Simulation summary

According to HSE06@PBE, neutral V_Si in GeSiS₂Se₂ in C2 (30 atoms per supercell) has a calculated widest gap near the Fermi level of 1.599 eV and a calculated gap between filled and empty levels of 1.599 eV.
At the GGA-PBE level, YAuPb in F4̄3m shows a volume of 27 Å³/atom. In the lab, it shows a volume of 25.39 Å³/atom (diffraction).